Simulation summary

Compound & Space group & System & Method & Remark & Result & observed \\
\hline
ordered Sn0.25Si0.75O2 & #5 & - & r²SCAN & doubtful & direction-averaged hole mass mh (harmonic mean) 4.667 m0 & - \\
YMg2 & #191 & - & BLYP & - & computed electronic band gap 0.00 eV & - \\
ordered Sn0.375Si0.125Ge0.5 & #215 & - & GGA-PBEsol & - & density of states within about 0.2 eV of the Fermi energy 0.043 states/eV per atom & - \\
wurtzite LiF & #186 & under 6 GPa & PBE+D4 & - & volume 9.0 Å3/atom & LiF (Fm-3m) at ambient pressure: volume 8.17 Å³/atom (diffraction) \\
Mo2Sn2S5Se3 & #8 & - & DFT-LDA & doubtful: the average over energy may be far from the value at the Fermi level itself, and can even change the other way & density of states within about 0.4 eV of the Fermi energy 0.504 states/eV per atom & - \\
LiBiI4 & Imma & +1% biaxial strain in the (001) plane, other dimensions held & r2SCAN+D3(BJ) & - & computed electronic band gap 1.99 eV & - \\
ordered AlSe0.5S0.5 & #187 & +2.25% isotropic strain within the (0001) plane & PBE+D3(BJ) & without LO-TO splitting & maximum zone-center phonon frequency (no LO-TO splitting) 470 cm⁻¹ & - \\
willemite-II Si3N4 & I-43d & at 1.5 GPa & GFN1-xTB (tight binding) & - & enthalpy difference with respect to the P31c structure 58.85 meV atom⁻¹ & - \\
TiTaSe4 & #187 & - & PBE+D3(BJ) & - & E_form -0.90 eV/atom & - \\
Mg6SeTe5 & #65 & +2.4% isotropic strain within the (001) plane & GGA-PBEsol & - & volume 25.8 Å3/atom & - \\
ordered ZnS0.5Se0.5 & #156 & - & GGA-PBEsol & - & volume 20.7 Å3/atom & - \\
W2NbGe2Si4 & #12 & - & PET-OMAD-S (machine-learned potential) & - & G_Hill 140.7 GPa; isotropic Young's modulus in the Voigt–Reuss–Hill (VRH) scheme 337.3 GPa; Poisson's ratio (Voigt–Reuss–Hill average) 0.198; polycrystalline longitudinal sound velocity 6.333 km/s; vt (polycrystal) 3.885 km/s; elastic-constant Debye temperature TD 527.1 K & - \\